In experiments on Li2CdSnS4 (Pmn21), the optical gap is 3.26 eV (diffuse-reflectance spectroscopy) and the band gap is 3.26 eV (powder, diffuse reflectance).
Task: estimate the HSE06 result for wurtz-stannite Li2CdSnS4.
Answer: calculated min. direct gap 3.09 eV and calculated band gap with SOC 3.07 eV

Q: What does HSE06 give for Mg2GeSiN4 in Pc?
A: The calculated min. direct gap is 5.07 eV and the calculated band gap with SOC is 4.88 eV.

Task: estimate the HSE06 result for In10Sn6S21 in P1, triclinic.
Answer: calculated min. direct gap 1.34 eV and calculated band gap with SOC 1.31 eV

Task: estimate the HSE06 result for Ga5As3Te3 in Pmm2, orthorhombic.
Answer: calculated min. direct gap 0.36 eV, mass per unit volume 5.42 g/cm3 and energy relative to the most stable decomposition products 18 meV per atom

Q: What does HSE06 give for CdSb-type zinc monoarsenide?
A: The calculated min. direct gap is 1.39 eV.

Task: estimate the HSE06 result for Mg2ZnTeS2 in Cmc21, orthorhombic.
Answer: calculated min. direct gap 3.47 eV, calculated band gap with SOC 3.32 eV, mass per unit volume 3.41 g/cm3 and energy relative to the most stable decomposition products 69 meV per atom

Task: estimate the HSE06 result for GeSeS in P21/c, monoclinic.
Answer: calculated min. direct gap 2.80 eV and calculated band gap with SOC 2.79 eV

Experimentally, Li2MgGeO4 (Pmn21) has a band gap of 5.47 eV (orthorhombic Pmn2_1, powder, 300 K, diffuse reflectance spectroscopy).
Q: What does HSE06 give for lithium magnesium germanate in Pmn21, orthorhombic?
A: The calculated min. direct gap is 5.81 eV.

Task: estimate the HSE06 result for Ca12RhV7O32 in P1, triclinic.
Answer: calculated min. direct gap 2.79 eV

Task: estimate the HSE06 result for ScAsTe in Pnma.
Answer: calculated min. direct gap 0.61 eV, calculated band gap with SOC 0.46 eV, mass per unit volume 6.18 g/cm3 and energy relative to the most stable decomposition products 37 meV per atom

Task: estimate the HSE06 result for wurtz-stannite Cu2MgSiSe4.
Answer: calculated min. direct gap 2.11 eV and calculated band gap with SOC 2.08 eV

Q: What does HSE06 give for K2MgTe2 in Ibam?
A: The calculated min. direct gap is 3.41 eV and the calculated band gap with SOC is 3.16 eV.

Task: estimate the HSE06 result for ZnGaAlS4 in I-4, tetragonal.
Answer: calculated min. direct gap 4.08 eV and calculated band gap with SOC 4.05 eV

Q: What does HSE06 give for CuFeO3 in R-3, rhombohedral?
A: The calculated min. direct gap is 1.88 eV, the mass per unit volume is 5.74 g/cm3 and the energy relative to the most stable decomposition products is 155 meV per atom.

Q: What does r2SCANh give for MgZn2S3 in Cmc21?
A: The calculated min. direct gap is 3.90 eV, the mass per unit volume is 3.38 g/cm3 and the energy relative to the most stable decomposition products is 17 meV per atom.

Q: What does HSE06 give for Na6BeO4 in P63mc?
A: The calculated min. direct gap is 3.68 eV.

Q: What does HSE06 give for Pb4Bi2Se7 in C2/m, monoclinic?
A: The calculated min. direct gap is 0.56 eV.

Q: What does HSE06 give for TiNbSbO6 in Cc?
A: The calculated min. direct gap is 3.51 eV, the calculated band gap with SOC is 3.48 eV, the mass per unit volume is 5.37 g/cm3 and the energy relative to the most stable decomposition products is 19 meV per atom.

Q: What does HSE06 give for AgZn2InS4 in I-42m, tetragonal?
A: The calculated min. direct gap is 2.21 eV.

Task: estimate the HSE06 result for GdClF2 in Cmcm, orthorhombic.
Answer: calculated min. direct gap 6.56 eV and calculated band gap with SOC 6.23 eV

In the lab, MgSiAs2 (I-42d) shows a band gap of 1.83 eV.
Task: estimate the HSE06 result for chalcopyrite MgSiAs2 in I-42d.
Answer: calculated min. direct gap 1.76 eV

Q: What does HSE06 give for HfGeSe3 in R-3, rhombohedral?
A: The calculated min. direct gap is 1.46 eV.

Task: estimate the HSE06 result for Cu3AsSe2S2 in C2, monoclinic.
Answer: calculated min. direct gap 0.79 eV, mass per unit volume 5.06 g/cm3 and energy relative to the most stable decomposition products 5 meV per atom

Task: estimate the HSE06 result for BaSrCaMoO6 in F-43m, cubic.
Answer: calculated min. direct gap 3.58 eV, calculated band gap with SOC 3.51 eV, mass per unit volume 5.30 g/cm3 and energy relative to the most stable decomposition products 37 meV per atom

As measured, Sr2Si5N8 (Pmn21) has a band gap of 4.68 eV (orthorhombic, powder, diffuse reflection spectroscopy).
Q: What does r2SCANh give for Sr2Si5N8 in Pmn21, orthorhombic?
A: The calculated min. direct gap is 4.48 eV, the mass per unit volume is 3.93 g/cm3 and the energy relative to the most stable decomposition products is -48 meV per atom.

Q: What does HSE06 give for ordered Cd0.5Zn0.5Ga2S4 in P-4, tetragonal?
A: The calculated min. direct gap is 3.45 eV and the calculated band gap with SOC is 3.42 eV.

Task: estimate the HSE06 result for As4Se4 in P21/c.
Answer: calculated min. direct gap 2.15 eV

Q: What does HSE06 give for ordered CdTe0.25S0.75 in I-42m, tetragonal?
A: The calculated min. direct gap is 1.82 eV and the calculated band gap with SOC is 1.69 eV.

Task: estimate the HSE06 result for CuCd2GaSe4 in Pmn21.
Answer: calculated min. direct gap 1.34 eV

Task: estimate the HSE06 result for RbLuSe2 in R-3m, rhombohedral.
Answer: calculated min. direct gap 3.61 eV and calculated band gap with SOC 2.59 eV

Q: What does HSE06 give for In2Se2S in I41md, tetragonal?
A: The calculated min. direct gap is 2.33 eV and the calculated band gap with SOC is 2.26 eV.

Q: What does HSE06 give for ordered CaHg0.5Zn0.5S2 in I-42m, tetragonal?
A: The calculated min. direct gap is 2.67 eV and the calculated band gap with SOC is 2.51 eV.